{"compound": "monoclinic lithium metazirconate", "system": "ε_biax = +3% in the (001) plane, all other strains zero", "method": "GGA-PBE", "average distance from each atom to its closest neighbor [Å]": 2.107, "smallest first-neighbour distance of lithium [Å]": 2.074, "longest Li–neighbour distance in the first coordination sphere [Å]": 2.525}
{"compound": "V2NiPtO6", "space_group": "Pbam, #55", "method": "PBE+U", "a-axis lattice constant [Å]": 7.394, "unit-cell edge length b [Å]": 9.908, "cell parameter along the c axis [Å]": 2.999}
{"compound": "Si", "space_group": "I-43m", "system": "at 2 GPa", "method": "spline MEAM (force field)", "V/N [Å^3/atom]": 21.4, "experiment": "Si (Fd-3m) at ambient pressure: volume = 20.02 Å³/atom (298 K, diffraction)"}
{"compound": "HgNSe3", "space_group": "C2/m, #12", "method": "vdW-DF-cx", "heat of formation [eV atom⁻¹]": 0.34}
{"compound": "NbVO4", "space_group": "P2_1/c, #14", "system": "AFM stacking of FM (001) layers", "method": "GGA-PBEsol", "average DOS within approximately ±0.4 eV of the Fermi level [states/eV per atom]": 0.575, "largest local spin magnetic moment μ_spin [μB]": 1.219}
{"compound": "HgCu2SiTe4", "space_group": "I-4, #82", "method": "PET-MAD-S 1.6 (machine-learned potential)", "heat of formation [eV atom⁻¹]": -0.14}
{"compound": "cristobalite-like germanium diselenide", "space_group": "I-42d, #122", "system": "uniaxial strain ε = -2.4% along [100]", "method": "GGA-PBEsol", "V/N [Å^3/atom]": 26.4}
{"compound": "Ti2ZrHfSi4", "space_group": "Pm, #6", "method": "GGA-PBE", "V/N [Å^3/atom]": 16.3}
{"compound": "BaCu3Mn4O12", "space_group": "Im-3", "method": "PBE+U", "a-axis lattice constant [Å]": 7.515}
{"compound": "Al4Se3S", "space_group": "P3m1, #156", "method": "rev-vdW-DF2", "V/N [Å^3/atom]": 24.4}
{"compound": "Sn3As4", "space_group": "P63/m", "method": "PET-MAD-S 1.6 (machine-learned potential)", "bulk modulus B0 [GPa]": 36}
{"compound": "ZrSi3O8", "space_group": "P-4m2, #115", "system": "ε_biax = +3% in the (001) plane, all other strains zero", "method": "GGA-PBEsol", "average distance from each atom to its closest neighbor [Å]": 1.676, "smallest first-neighbour distance of oxygen [Å]": 1.640, "longest O–neighbour distance in the first coordination sphere [Å]": 1.665}
{"compound": "PbGa2O4", "space_group": "Cc", "system": "-0.75% biaxial strain in the (001) plane", "method": "GGA-PBE", "me* [m₀]": 1.00}
{"compound": "PdPtNa4F12", "space_group": "R-3m, #166", "method": "PBE0@PBE", "calculated VBM–CBM gap [eV]": 4.47}
{"compound": "LuSi2NbO8", "space_group": "I-4m2, #119", "system": "biaxially strained by -1.5% in the (001) plane", "method": "DFT-LDA", "energy relative to the unstrained structure [meV atom⁻¹]": 6.454, "half-trace of the in-plane stress tensor (compression negative) [GPa]": -6.647}
{"compound": "C14 Laves phase Fe2Nb", "system": "biaxially strained by +1% in the (0001) plane", "method": "GGA-PBE", "a-axis lattice constant [Å]": 4.842, "cell parameter along the c axis [Å]": 7.778, "density ρ [g/cm^3]": 8.604, "average distance from each atom to its closest neighbor [Å]": 2.530, "smallest first-neighbour distance of niobium [Å]": 2.794, "longest Nb–neighbour distance in the first coordination sphere [Å]": 2.958, "experiment": "unstrained Fe2Nb (MgZn2 type (C14), P63/mmc): a = 4.82, c = 7.87 Å"}
{"compound": "MoHf2N3", "space_group": "P-3m1, #164", "method": "PET-MAD-S 1.6 (machine-learned potential)", "isotropic shear modulus μ (Hill approximation) [GPa]": 95.51, "E_VRH [GPa]": 253.4, "single-crystal elastic constant C11 [GPa]": 360.9, "single-crystal elastic constant C12 [GPa]": 196.2, "single-crystal elastic constant C13 [GPa]": 173.0, "single-crystal elastic constant C33 [GPa]": 383.2}
{"compound": "GeMg2Se3", "space_group": "P-3m1", "method": "RPBE", "V/N [Å^3/atom]": 22.9}
{"compound": "In4Au", "space_group": "Ccce, #68", "method": "GGA-PBEsol", "heat of formation [eV atom⁻¹]": -0.12}
{"compound": "CaCuO2", "space_group": "P4/mmm", "method": "MACE-MPA-0 (machine-learned potential)", "single-crystal elastic constant C44 [GPa]": 40.69, "Poisson's ratio (Hill)": 0.270, "vL (polycrystal) [km s⁻¹]": 6.838, "polycrystalline shear wave velocity [km s⁻¹]": 3.840, "θD from elastic constants [K]": 554.2}
{"compound": "ReSSe", "system": "sheet", "method": "LDA (VWN)", "average DOS within approximately ±0.2 eV of the Fermi level [states/eV per atom]": 0.708}
{"compound": "SnTi2Ba3O9", "space_group": "Cmm2, #35", "method": "SevenNet-l3i5 (machine-learned potential)", "bulk modulus B0 [GPa]": 126}
{"compound": "FeRuSr3O7", "space_group": "I4mm, #107", "method": "r²SCAN", "largest local spin magnetic moment μ_spin [μB]": 3.870}
{"compound": "GeSiO4", "space_group": "Pmn2_1, #31", "system": "+1.5% [001]/[100] shear strain", "method": "CHGNet 0.3.0 (machine-learned potential)", "energy relative to the unstrained structure [meV atom⁻¹]": 0.830, "shear component of the stress tensor [GPa]": 2.011}
{"compound": "Pb2RbCsCl6", "space_group": "P4/mmm, #123", "method": "GGA-PBEsol", "heat of formation [eV atom⁻¹]": -1.52}
{"compound": "NiHfGeSi", "space_group": "Pmn2_1, #31", "system": "biaxially strained by +2.4% in the (010) plane", "method": "GGA-PBEsol", "a-axis lattice constant [Å]": 3.972, "unit-cell edge length b [Å]": 5.572, "cell parameter along the c axis [Å]": 5.416, "density ρ [g/cm^3]": 9.361, "average distance from each atom to its closest neighbor [Å]": 2.467, "smallest first-neighbour distance of nickel [Å]": 2.359}
{"compound": "FeRbBr4", "space_group": "P4/mmm, #123", "method": "r²SCAN", "net magnetic moment μ [μB/atom]": 0.00}
{"compound": "Ga2Ir", "space_group": "P4/mmm", "method": "SevenNet-l3i5 (machine-learned potential)", "bulk modulus B0 [GPa]": 140}
{"compound": "wurtzite AlSb", "space_group": "P63mc", "system": "-1.2% biaxial strain in the (0001) plane", "method": "GGA-PBE", "energy relative to the unstrained structure [meV atom⁻¹]": 3.228, "half-trace of the in-plane stress tensor (compression negative) [GPa]": -1.423}
{"compound": "SnGe7S2Se6", "space_group": "Pm, #6", "system": "ε_biax = +1.6% in the (001) plane, all other strains zero", "method": "rev-vdW-DF2", "remark": "doubtful", "me* [m₀]": 0.27}
{"compound": "Mg6S3SeTe2", "space_group": "P3m1", "method": "GGA-PBE", "reciprocal of the direction-averaged inverse hole effective mass [m₀]": 0.498}
{"compound": "Hf2Se3S", "system": "sheet, +0.8% uniaxial strain along a shortest lattice vector", "method": "revTPSS", "me* [m₀]": 0.33}